* normal spinel Cl4Li2Zn: evGW0 from r²SCAN E_g^dir (evGW₀) 7.80 eV
* Ca2IO4P [Pbcm, orthorhombic]: evGW0 from r²SCAN E_g^dir (evGW₀) 7.03 eV
* Tl2BaF4 [I4/mmm]: evGW0 from PBE E_g^dir (evGW₀) 6.10 eV
* Be2SiO4 [R-3]: evGW0 from r²SCAN E_g^dir (evGW₀) 9.87 eV [experiment: band gap 8.5 eV (single crystal, 300 K, estimate from VUV reflection and luminescence excitation spectra)]
* cubic Cl6HfK2: evGW0 from r²SCAN E_g^dir (evGW₀) 7.43 eV